Q: What does DD-r2SCANH with spin-orbit coupling give for Zn$_{2}$Sb$_{3}$Br [No. 15]?
A: The calculated bandgap is 1.75 eV.

Q: What does GW (G0W0 from r2SCAN) give for KLi$_{2}$NbS$_{4}$ [No. 121]?
A: The calculated bandgap is 3.77 eV.

Task: estimate the HSE06 result for AgBiAs2S6 [P312].
Answer: calculated bandgap 2.34 eV

Task: estimate the HSE06 result for CaNbVO6 [P1].
Answer: calculated bandgap 4.14 eV

Q: What does DD-r2SCANH with spin-orbit coupling give for Ba$_{2}$CdTeO$_{6}$ [No. 225]?
A: The calculated bandgap is 4.12 eV.
When Ba2CdTeO6 (I4/m) is measured, the band gap is 3.3 eV (powder, diffuse reflectance).

Task: estimate the DD-r2SCANH with spin-orbit coupling result for HgSeO2F [P-1, No. 2].
Answer: calculated bandgap 5.56 eV

Task: estimate the r2SCAN+rVV10 result for Si4O7F2 [P1].
Answer: calculated bandgap 6.55 eV

Q: What does HSE06 give for TlLuTe$_{2}$ [No. 166]?
A: The calculated bandgap is 0.00 eV.

Q: What does r²SCAN give for MgV$_{2}$CN$_{2}$ [No. 164]?
A: The calculated bandgap is 0.00 eV.

Q: What does r²SCAN give for rock-salt MgSe [Fm-3m]?
A: The calculated bandgap is 2.47 eV.
In experiments on MgSe (zincblende, F-43m), the band gap is 4.0 eV.

Q: What does GW (G0W0 from r2SCAN) give for Rb$_{2}$O$_{2}$ [No. 71] (start: r²SCAN)?
A: The calculated bandgap is 4.57 eV.

Q: What does r²SCAN give for BaLa2O4 [Fd-3m]?
A: The calculated bandgap is 3.95 eV.